Calculated properties

Calculations on Nb3AsP2 (C2) (-1.6% biaxial strain in the (001) plane) with r2SCAN meta-GGA yield a volume of 16 Å³/atom.
Calculations on Mo2Ga (P63/mmc) with DFT-LDA yield a density of states within about 0.2 eV of the Fermi level of 0.875 states/eV per atom.
With DFT (PBEsol), we obtain for T-La2CuO4 (I4/mmm) a density of states within about 0.4 eV of the Fermi level of 0.159 states/eV per atom.
Calculations on rhombohedral Sc2FeBiO6 (R3) with SevenNet-0 (machine-learned potential) yield a bulk modulus of 144 GPa.
With DFT (PBE), we obtain for orthorhombic WSi2 (Fddd) a volume of 16 Å³/atom. Experiment gives WSi2 (I4/mmm) a volume of 13.48 Å³/atom (diffraction).
With PET-OMat-S (machine-learned potential), we obtain for monoclinic SnSi9 (Cm) a volume of 22 Å³/atom.
Calculations on a 2D form of SnMoSe4 (+2.4% uniaxial strain in its plane, at right angles to a shortest lattice vector) with RPBE yield a work function of 5.2 eV.
With rigid-ion Morse (force field), we obtain for theta-Al2O3 (C2/m) (+3.38% shear strain between [001] and [010]) (remark: without LO-TO splitting) a highest zone-center phonon of 934 cm-1. In the lab, unstrained Al2O3 (corundum, R-3c) shows a highest zone-centre phonon of 751 cm⁻¹ (ceramic, Raman backscattering).
With PET-OMat-S+D3(BJ) (machine-learned potential), we obtain for trigonal Sn3S2Se4 (P-3m1) a formation energy of -0.4 eV/atom.
Calculations on AuCu2 (Fd-3m) with DFT (PBE) yield a volume of 14 Å³/atom.
With DFT (PBEsol), we obtain for monoclinic Sn2STe (Cm) (-2% uniaxial strain along [100]) an energy relative to the unstrained cell of 1.889 meV/atom and a uniaxial stress, positive in tension of -1.111 GPa.
Calculations on hexagonal ZrTaNb2N4 (P-6m2) with DFT (PBEsol) yield a density of states within about 0.2 eV of the Fermi level of 0.218 states/eV per atom.
Calculations on trigonal YScInN3 (P3m1) (-1.5% biaxial strain in the (0001) plane) with DFT (PBE) yield a lattice constant a of 3.305 Å, a lattice constant c of 8.105 Å, a density of 6.296 g/cm³, a mean distance to the nearest neighbour of 2.312 Å, a shortest distance from In to its first shell of neighbours of 2.335 Å and a longest distance from In to its first shell of neighbours of 2.367 Å.
With DFT (PBE), we obtain for rhombohedral RuCo4Si10 (R-3m) (+1.5% uniaxial strain along [0001]) a mean transverse strain of -0.503 %.
With WC, we obtain for Sc2Al3BN6 (P3m1) (remark: doubtful: it includes the strain energy of another functional's geometry) a formation energy of -1.3 eV/atom.
With r²SCAN+rVV10, we obtain for trigonal TiSi5C6 (P3m1) a formation energy of -0.3 eV/atom.
Calculations on AgCu2Sb (F-43m) (at 4 GPa) with r2SCAN meta-GGA (remark: without LO-TO splitting) yield a highest zone-center phonon of 133 cm-1.
Calculations on PbHfO2S (P4/mmm) with DFT (PBE) yield a volume of 18 Å³/atom.
Calculations on a sheet of InGaS2 with MS2 yield a theoretical band gap of 2.5 eV.
Calculations on trigonal In8Te2Se3S3 (P3m1) with PBE+D3(BJ) (remark: doubtful) yield a density of 5.313 g/cm³.
With PBE0, we obtain for orthorhombic Ga4AlAs4Sb (Imm2) (-3.6% uniaxial strain along [001], other dimensions held) a theoretical band gap of 1.5 eV.
With DFT (PBEsol), we obtain for a 2D form of AgGaSSe a theoretical band gap of 0.0 eV.
With DFT (PBEsol), we obtain for a sheet of TiSnSe4 a mean distance to the nearest neighbour of 2.583 Å, a height between the outermost atoms of 3.149 Å, a lattice constant a of 3.583 Å, a lattice constant b of 6.513 Å and a mean distance from the Ti site to its 6 nearest neighbours of 2.563 Å.
Calculations on CdCuO2 (P-4m2) with r2SCAN meta-GGA yield a density of states within about 0.2 eV of the Fermi level of 0.237 states/eV per atom and a mean Fermi velocity of 4.898 10⁵ m/s.
With DFT (PBEsol), we obtain for rhombohedral LiBiO3 (R-3c) (at 2 GPa) a change in volume of -1.665 %.
With revPBE, we obtain for a 2D form of C (+2% uniaxial strain in its plane, at right angles to a shortest lattice vector) a work function of 4.2 eV.
Calculations on tetragonal MgLa6Zn (P4/mmm) with DFT (PBEsol) yield a volume of 30 Å³/atom.
Calculations on SrSnTi2O6 (P4mm) with r2SCAN meta-GGA (remark: doubtful) yield an electron effective mass of 0.79 m_e.
Calculations on Fe2RhNi (P4/mmm) with PET-OMat-S (machine-learned potential) yield a volume of 13 Å³/atom.
Calculations on orthorhombic KScZr2O6 (Amm2) with DFT (PBEsol) yield a theoretical smallest direct gap of 3.753 eV.
Calculations on orthorhombic ZrSi2O6 (C222) with PBE0 yield a theoretical band gap of 7.4 eV.
With DFT (PBEsol), we obtain for trigonal InBNP (P3m1) a bulk modulus of 136 GPa.